Calculated properties

According to DFT (PBEsol), Al2NdNi [Cmcm] (+2% axial strain in the [001] direction) has a calculated band gap of 0.00 eV.
According to DFT (LDA), Mg2Se5TeZn4 [Cm] has a calculated band gap of 0.83 eV.
At the hybrid DFT (HSE06) level, TiCo [Pm-3m] (-3.6% uniaxial strain along [111], other dimensions held) shows a calculated band gap of 0.00 eV. When unstrained TiCo (Pm-3m) is measured, the band gap is 0 eV (a metal, no gap).
According to hybrid DFT (HSE06), Ge6SSe4Te [P3m1] has a calculated band gap of 0.49 eV.
According to QSGW, As2In3P [Cm] (remark: doubtful: the k-mesh, or the interpolation on it, may be too coarse) has a calculated band gap of 0.70 eV. When As2In3P (alloy, F-43m) is measured, the band gap is 0.7 eV (0 K, transmission edge and photoluminescence).
At the DFT (PBEsol) level, elemental silicon-III (+3.6% axial strain in the [001] direction) shows a calculated band gap of 0.00 eV. Experimentally, unstrained Si (BC8, Ia-3) has a band gap of 0.03 eV (direct).
According to hybrid DFT (HSE06), CrTl [Fd-3m] has a calculated band gap of 0.00 eV.
According to hybrid DFT (HSE06), Cs2F6RbSb [Fm-3m] has a calculated band gap of 5.16 eV.
At the LAK level, ordered Cs2CaCl2I0.5Br1.5 [Amm2] (-0.5% axial strain in the [010] direction) shows a calculated band gap of 4.80 eV.
At the MS1 level, Na2MoF6 [P-31m] shows a calculated band gap of 0.00 eV.
At the GLLB-SC level, Li9BiSb2 [Immm] shows a calculated band gap of 1.46 eV.
At the hybrid DFT (HSE06) level, O9Si4Sn [C2] (at 1.5 gigapascals) shows a calculated band gap of 4.50 eV.
According to rev-vdW-DF2, GePTe3 [R-3] has a calculated band gap of 0.00 eV.
At the GW (G₀W₀@PBEsol) level, In3O8ScSr2 [R-3m] (with the lattice vectors of Sr2In3GaO8) shows a calculated band gap of 3.65 eV.
At the PBEsol+DMFT level, NbS5SeSn2 [P3m1] shows a calculated band gap of 0.00 eV.
At the DFT (r2SCAN) level, O9Pb2SnTi3 [P4/mmm] (at 6 gigapascals) shows a calculated band gap of 1.53 eV.
At the HSE06@PBE level, CaZnO2 [Pmmn] (+1.2% biaxial strain in the (001) plane) shows a calculated band gap of 4.11 eV.
At the DFT (PBEsol) level, IrO4Ru [Cmmm] (+3% axial strain in the [010] direction) shows a calculated band gap of 0.00 eV.
According to MS-B86bl, 3R-tantalum(IV) selenide (at 8 gigapascals) has a calculated band gap of 0.00 eV. Experimentally, TaSe2 (R3m) at ambient pressure has a band gap of 0 eV (a metal, no gap).
According to WC, In2Rh [Fm-3m] has a calculated band gap of 0.00 eV.
According to hybrid DFT (HSE06), ordered Mg0.5Cd0.25Hg0.25Se [I-42m] has a calculated band gap of 1.96 eV.
According to optB88-vdW, BrCN [I4mm] has a calculated band gap of 4.52 eV.
According to DFT (r2SCAN), Ga5Mn2 [P4/mbm] (-4.5% biaxial strain in (001), no Poisson relaxation) has a calculated band gap of 0.00 eV.
At the MS-B86bl level, AlPtZr [P-62m] (uniaxial [1-100] strain of -3%, laterally clamped) shows a calculated band gap of 0.00 eV.
At the DFT (PBEsol) level, ordered Ba1.5Ca0.5IrO4 [P-3m1] shows a calculated band gap of 0.00 eV.
At the hybrid DFT (HSE06) level, CdMg2Ti [P4/mmm] shows a calculated band gap of 0.00 eV.
At the hybrid DFT (HSE06) level, LaO6ScW [P312] shows a calculated band gap of 4.89 eV.
According to GAM, Au2CdGeTe4 [I-42m] has a calculated band gap of 0.00 eV.
According to hybrid DFT (HSE06), ordered Na0.5Li0.5PbCl3 [R3] (with the lattice vectors of NaLiSn2Cl6) has a calculated band gap of 4.82 eV.
At the DFT (PBEsol) level, Ag3Au4CdIn [P-1] (P-1 ordering, 67% unlike pairs) shows a calculated band gap of 0.00 eV.
At the r²SCAN+D3(BJ) level, C6H12N2PdS4 [P-1] (under biaxial strain of -1% in the (100) plane) shows a calculated band gap of 2.31 eV.
At the DFT (PBEsol) level, BCMg4 [P-3m1] (P-3m1 ordering, 0% unlike pairs) shows a calculated band gap of 0.00 eV.